Computed values

DFT (r2SCAN) predicts that the (100) surface of NbWMo (C2/m) (7.8 Å film) has an electronic DOS in a window of about ±0.2 eV centered on the Fermi energy of 0.867 states/eV per atom. DFT-PBEsol predicts that Ba₂IrNiZn₆(10-10) (R-3m, #166) (7.6 Å thick film) has an electron work function of 3.05 eV. N12 gives a neutral Nb vacancy (site 2 of 3) in Nb7Pt (R-3m) (32-atom cell) an electronic DOS in a window of about ±0.4 eV centered on the Fermi energy of 0.936 states/eV per atom. DFT (r2SCAN) predicts that Ti₂Rh (I4/mmm, #139) has an a of 3.050 Å, a c lattice constant of 9.808 Å, a calculated density of 7.232 g cm⁻³, a mean nearest-neighbour (NN) spacing of 2.676 Å and a minimum interatomic distance of 2.676 Å. In the lab, it shows a = 3.078, c = 9.882 Å (MoSi2 type). In the lab, Ti2Rh (phase not stated) shows a density of 6.76 g/cm³. r²SCANh gives alpha-K₃NiO₂ a theoretical largest energy gap near the Fermi level of 2.210 eV, a theoretical gap between the highest occupied and lowest unoccupied levels of 2.210 eV and a maximum local spin moment of 0.914 μB. DFT-PBEsol predicts that Sc₄RhPd₂Ga(10-10) (R-3m, #166) (5.3 Å thick film) has a surface formation energy of 1.59 J/m2. r²SCAN+D3(BJ) predicts that ZrPdSn (P6₃/mmc, #194) has an electronic DOS in a window of about ±0.2 eV centered on the Fermi energy of 0.652 states/eV per atom. DFT-PBEsol gives TiTa₂Ge₃Si₃ (C2, #5) an electronic DOS in a window of about ±0.4 eV centered on the Fermi energy of 0.285 states/eV per atom. DFT (r2SCAN) predicts that a neutral Pd-on-Hf antisite (next to 6 Hf, 4 Pd and 5 Si) in Hf3PdNiSi3 (Amm2) (48-atom cell) has an average outward breathing displacement of the defect's nearest neighbours of -0.005 Å and a maximum host-atom displacement Δr_max of 0.121 Å. hybrid DFT (HSE06) gives a P atom occupying a S lattice site (next to 5 Pb and 1 Sn) in Pb₄SnS₅ (C2/m, #12) (1 out of 15) a theoretical largest energy gap near the Fermi level of 0.234 eV and a theoretical gap between the highest occupied and lowest unoccupied levels of 0.000 eV. When undoped Pb0.8Sn0.2S (alloy, Pnma) is measured, the band gap is 1.22 eV (295 K, diffuse reflectance). r²SCAN+D3(BJ) gives the (100) surface of LaRhSb2 (P4/nmm) (13.1 Å film) a surface formation energy of 1.03 J/m2. r²SCAN+rVV10 gives a neutral C interstitial in CrRh2Co (I4/mmm) (32-atom cell) an electronic DOS in a window of about ±0.4 eV centered on the Fermi energy of 1.073 states/eV per atom, a DOS spin polarization near E_F of 8.99 %, a total magnetization of the cell of 34.48 μB and a maximum local spin moment of 2.557 μB. rVV10 gives a two-dimensional structure of NaSnBr₃ (Cmc2₁, #36) (1-layer) an ionisation energy of 6.58 eV. DFT (r2SCAN) gives Nb substituting for Ti in TiWPt2Si4 (P4/mmm) (1 in 4) an energy of substitution of 0.38 eV. BEEF-vdW predicts that Li₆AgPdGa₄Al₆ (P-62m, #189) has a V/N of 16.1 A^3/atom. DFT (r2SCAN) predicts that Hf₃TaMn₄(1 1 0) (P4/mmm, #123) (6.6 Å thick film) has a theoretical energy gap of 0.00 eV. DFT (r2SCAN) gives Mg substituting for Pb in Th5Pb3 (P63/mcm) (1 in 12) an electronic DOS in a window of about ±0.4 eV centered on the Fermi energy of 0.876 states/eV per atom. GW (G0W0 from r²SCAN) predicts that the (11-20) surface of InGaAlAs3 (P3m1) (6.2 Å film) has a theoretical minimum direct energy gap of 1.713 eV. DFT (r2SCAN) gives a neutral C interstitial in La₅Pb₃Se (P6₃/mcm, #193) (supercell size: 36 atoms, reference: pure elements) an energy of formation of 1.26 eV. rVV10 gives Ta₂ReS₅Se (Cm, #8) a min. optical phonon freq. at Γ (imag. as negative) of 111.7 cm⁻¹. mBEEF gives Tl₄InI₅ (Immm, #71) (remark: doubtful: it includes the strain energy of another functional's geometry) a formation energy from the elements of -0.77 eV per atom. BLYP gives neutral antisite Pt on the Y sublattice in Y₂RhPt₅ (Pbam, #55) (cell size N_atoms = 32) an electronic DOS in a window of about ±0.4 eV centered on the Fermi energy of 0.841 states/eV per atom. DFT (r2SCAN) predicts that Mg₂ZnN₂ (C2/m, #12) has a formation energy from the elements of -0.60 eV per atom. DFT (r2SCAN) predicts that Sr₂Pd₄CuGa₃ (P-4m2, #115) has a formation energy from the elements of -0.67 eV per atom.